DFT results

When B4PNSb2 [Pmm2] is calculated with PET-MAD-S 1.6 (machine-learned potential) (remark: without LO-TO splitting), the highest phonon wavenumber at q = 0 (without LO–TO splitting) is 812 cm⁻¹. When Sr2Cu3O5 [Cmmm] is calculated with PBEsol, the V/N is 12.9 Å³/atom. We ran optB88-vdW on FeIr2Zn [P4/mmm] (+3% biaxial strain in the (001) plane, other dimensions held) and found that its magnetic moment per atom is 0.00 μB per atom. When SnGe [C2/m] (+0.8% biaxial strain in the (001) plane) is calculated with r²SCAN, the density of states within about 0.2 eV of the Fermi energy is 0.017 states/eV per atom, the strain energy is 1.066 meV/atom and the average in-plane stress (σxx + σyy)/2 (tensile > 0) is 0.847 GPa. When CO2 [Pnma] (at 2 GPa) is calculated with r2SCAN+D3(BJ), the V/N is 12.2 Å³/atom. Experiment gives CO2 (Pa-3) at ambient pressure a volume of 14.82 Å³/atom (150 K, diffraction). We ran HSE12 on CuGaSTe [R3m] and found that its calculated Eg is 0.85 eV. We ran GLLB-SC on ordered Cd0.5Zn0.5Te [Pmn2_1] and found that its calculated Eg is 1.48 eV. When MnCoZn2 [I4/mmm] (at 9 GPa) is calculated with PBEsol, the relative volume change is -5.384 %.